DFT results

[r²SCAN] cubic Na₃O₃Y (Pm-3m): formation enthalpy = -2.36 eV/atom
[HSE] tetragonal AsMgPd₅ (P4/mmm): lowest zone-center optical phonon frequency (negative if imaginary) = 87.35 1/cm
[r²SCAN] A-type O₃Y₂ (P-3m1), under biaxial strain of +2.4% in the (0001) plane: volume per atom = 13.8 Å^3/atom [measured: unstrained O3Y2 (Ia-3): volume = 14.90 Å³/atom (295 K, diffraction)]
[HSE] trigonal HgSiTe (P3m1): D(E) averaged from about 0.4 eV below to about 0.4 eV above E_F = 0.295 states/eV per atom
[r²SCAN] rhombohedral BiF₆KRb₂ (R3) (remark: doubtful: the cell and its end members may not have kept one structure): mixing energy relative to Rb₃BiF₆ and K₃BiF₆ in the R3 structure = 3.157 meV per atom
[r²SCAN] tetragonal HfNbO₄ (I-4m2), P = 4 GPa: volume per atom = 13.3 Å^3/atom
[WC] trigonal As₂BaCaLi₂ (P-3m1): m_e* = 0.38 mₑ
[GFN1-xTB (tight binding)] tetragonal B₅N₄P (I-4), +0.8% axial strain in the [001] direction: calculated lowest direct band-gap energy E_dir = 6.240 eV